Calculations on F2INa3 [P-3m1, No. 164] with r2SCAN meta-GGA yield a theoretical band-gap energy of 1.81 eV.
Calculations on RbPbTlBr6 (rubidium lead thallium bromide) [P312, No. 149] with DD-r2SCANH yield a theoretical lowest direct band-gap energy E_dir of 3.578 eV.
Calculations on GeNiPtSi [Pmm2, No. 25] (at 2.5 gigapascals) with r2SCAN meta-GGA yield an electronic DOS in a window of about ±0.2 eV centered on the Fermi energy of 0.220 states/eV per atom and an average Fermi velocity of 6.595 10⁵ m/s.
Calculations on intermetallic SrZn2 [Cmmm, No. 65] with HSE06 hybrid DFT (remark: doubtful: the cell's symmetry or starting geometry may have kept it from a lower structure) yield an electronic DOS in a window of about ±0.4 eV centered on the Fermi energy of 0.611 states/eV per atom.
With LDA+U, we obtain for Ag3UO4 (silver uranium oxide) [I4/mmm, No. 139] (remark: doubtful) an electronic DOS in a window of about ±0.2 eV centered on the Fermi energy of 0.079 states/eV per atom and a spin polarisation of the electronic states near the Fermi level of 1.22 %.
Calculations on MgHg2Zn5Te8 (magnesium mercury zinc telluride) [P3m1, No. 156] with PET-OMAD-S+D3(BJ) (machine-learned potential) yield an E_form of -0.28 eV per atom.
With GGA-PBEsol, we obtain for Pb5S3Te2 [C2/m, No. 12] a volume of 28.6 A^3/atom.
With r2SCAN meta-GGA, we obtain for AlGa2N2Sb [P3m1, No. 156] a ρ_calc of 5.348 g/cm3, a mean distance to the closest neighbouring atom of 2.063 Å, a lattice parameter along the a axis of 3.136 Å, a c lattice constant of 23.06 Å and a mean distance between the antimony site and the 4 closest atoms of 3.036 Å.
Calculations on CaCuF6 (calcium copper fluoride) [R-3, No. 148] with MS1 yield a theoretical band-gap energy of 0.00 eV.
With r2SCAN+SOC, we obtain for Li2MgHgF6 (lithium magnesium mercury fluoride) [R3, No. 146] an electron effective mass of 0.64 m0.
With GGA-PBEsol, we obtain for Mg6ZnO7 [Immm] an electron effective mass of 0.35 m0.
Calculations on NaScS2 (sodium scandium sulfide) [P-3m1, No. 164] with HSE06 hybrid DFT (remark: doubtful: it includes the strain energy of another functional's geometry) yield an E_form of -1.90 eV per atom.
With GGA-PBEsol, we obtain for HfZrNi4Al2 [P-6m2] an E_form of -0.65 eV per atom.
Calculations on intermetallic ZrAu2Al [Fm-3m, No. 225] with HSE06 hybrid DFT yield an electronic DOS in a window of about ±0.2 eV centered on the Fermi energy of 0.258 states/eV per atom and an average Fermi velocity of 9.378 10⁵ m/s.
Calculations on intermetallic W2MnCr3 [Amm2, No. 38] with r2SCAN meta-GGA yield a volume of 12.8 A^3/atom.
Calculations on LiZn2GaS4 (lithium zinc gallium sulfide) [I-42m, No. 121] with GGA-PBEsol yield a directionally averaged hole effective mass (harmonic mean) of 0.518 m0, a Hill shear modulus of 28.04 GPa, an aggregate Young's modulus Y (VRH) of 73.23 GPa, an elastic constant C11 of 85.37 GPa and an elastic constant C12 of 48.90 GPa.
Calculations on BeCdSSe [P-4m2, No. 115] with GGA-PBEsol yield a static εr of 9.8.
With GGA-PBEsol, we obtain for AsB2Sb [R3m, No. 160] (-3% uniaxial deformation along [1-100]) an elastic strain energy of 11.14 meV/atom and an axial stress under uniaxial loading (tensile positive) of -7.552 GPa.
Calculations on intermetallic ZrOsSn [P-62m, No. 189] with optB86b-vdW (remark: doubtful: it includes the strain energy of another functional's geometry) yield an E_form of -0.27 eV per atom.
With r2SCAN+D4, we obtain for C4BiSbO6 [Cm] an electron effective mass of 1.44 m0.
With GGA-PBEsol, we obtain for BiCaIO2 [I4mm, No. 107] (remark: without LO-TO splitting) a highest optical phonon frequency at Γ of 441 cm^-1.
Calculations on Cd2O6PY [R-3, No. 148] with r2SCAN meta-GGA yield a static εr of 27.9.
With HSE06 hybrid DFT, we obtain for ScInGa2N4 (scandium indium gallium nitride) [P3m1, No. 156] (at 3 gigapascals) a theoretical band-gap energy of 2.29 eV.
With optB88-vdW, we obtain for As3GaIn4Sb2 [R3m, No. 160] a theoretical band-gap energy of 0.00 eV.
Calculations on Mg2Cd4ZnSe7 [R3m] with r2SCAN meta-GGA yield an electron effective mass of 0.14 m0.
Calculations on intermetallic Mg2RuGa3 [R-3m, No. 166] (-1% equibiaxial strain in (0001)) with HSE06 hybrid DFT yield a lowest zone-centre optic mode frequency (negative when imaginary) of 58.36 cm^-1.
Experimentally, unstrained HfSe2 (1T octahedral layered, P-3m1) has a band gap of 1.13 eV. With DFT-LDA, we obtain for CdI2-type HfSe2 (shear strain of +3% between the [1-100] and [0001] directions) a theoretical band-gap energy of 0.31 eV.
Calculations on intermetallic MoNi3 [I4/mmm, No. 139] (at the lattice parameters of MoPt3) with MACE-MPA-0 (machine-learned potential) (remark: without LO-TO splitting) yield a highest optical phonon frequency at Γ of 132 cm^-1.
Calculations on Mg4S2Se3Zn [Imm2, No. 44] (-1.5% equibiaxial strain in (001)) with r2SCAN+D4 yield a volume of 23.6 A^3/atom.
With HSE06 hybrid DFT, we obtain for Br5CaClRe [P1, No. 1] (at the lattice parameters of CaMnBr5Cl) a net spin moment of 0.38 Bohr magnetons per atom.
Calculations on Mg2HgSeTe2 [Cm] with DFT-LDA yield a theoretical lowest direct band-gap energy E_dir of 0.851 eV.
With HSE06 hybrid DFT, we obtain for Mg2HgZn2Se5 (magnesium mercury zinc selenide) [R3m, No. 160] (+2% uniaxial deformation along [11-20]) a theoretical lowest direct band-gap energy E_dir of 1.417 eV, an elastic strain energy of 1.747 meV/atom and an axial stress under uniaxial loading (tensile positive) of 1.085 GPa.